Formula	Space group	System	experiment	Method	Remark	Result
triclinic Ta10MoW	P-1	-	-	DFT (r2SCAN)	-	atomic volume 17.6 Å^3/atom
tetragonal CuPN2	I-42d	uniaxial [001] strain of -2.4%	-	PET-OMat-S+D3(BJ) (machine-learned potential)	-	atomic volume 9.4 Å^3/atom
tetragonal ScHfZr2N	P4/mmm	-	-	MS2	doubtful: it includes the strain energy of another functional's geometry	ΔE_f -0.74 eV per atom
α′-gallium(III) sulfide	Cc	-	volume 21.34 Å³/atom (294 K, diffraction)	PET-OMat-S+D3(BJ) (machine-learned potential)	-	atomic volume 21.3 Å^3/atom
trigonal RbKZn2Bi2	P-3m1	-	-	DFT-PBEsol	-	lowest ω_opt(Γ) (< 0 if imaginary) 32.35 cm⁻¹
MAX-phase V2CGe	-	pressure: 9 GPa	-	PBEsol+DMFT	-	largest screened d-shell local moment in the paramagnetic phase 0.140 μ_B; max. d-shell μ_inst 1.777 μ_B; quasi-particle mass in units of the bare band mass 1.178
tetragonal Nb2SiSb3	P-4m2	-	-	DFT-PBEsol	without LO-TO splitting	highest phonon wavenumber at q = 0 (without LO–TO splitting) 317 cm⁻¹
hexagonal Cd2PdCuP2	P-6m2	-	-	DFT-PBEsol	-	atomic volume 17.1 Å^3/atom
NaLiZnSiSe4	Pc	-	-	DFT-PBEsol	-	Debye temperature from elastic constants 201.5 K
orthorhombic scandium arsenate (ScAsO4)	Pbcn	-	-	DFT-PBEsol	-	transverse sound velocity v_t of the polycrystalline aggregate 3.505 km/s; Debye temperature from elastic constants 532.7 K
monoclinic InGaScAsS3	Cm	-	-	DFT (r2SCAN)	-	ΔE_f -0.97 eV per atom
monoclinic Ag3In2GaO6	C2/m	-	-	MACE-MPA-0 (machine-learned potential)	-	bulk modulus 109 GPa
rhombohedral La3Au3SbP2H3	R3	-	-	DFT (r2SCAN)	-	atomic volume 18.9 Å^3/atom
monoclinic Cd6SeS3Te2	C2	-	-	DFT (r2SCAN)	-	hole conductivity effective mass (directional harmonic mean) 0.270 m₀; frequency of the highest optical mode at Γ in the computed cell 265.5 cm⁻¹; ΔE_mix vs. I-4m2 Cd3Se2Te and I-4m2 Cd3S2Te 1.140 meV/atom
rhombohedral VNbMoP3	R3	-	-	WC	-	N(E) within ~0.2 eV of E_F 0.502 states/eV per atom
orthorhombic silicon monosulfide (SiS)	Cmc2_1	biaxially strained by +3% in the (010) plane, cell otherwise fixed	-	HSE06+D3(BJ)	without LO-TO splitting	highest phonon wavenumber at q = 0 (without LO–TO splitting) 589 cm⁻¹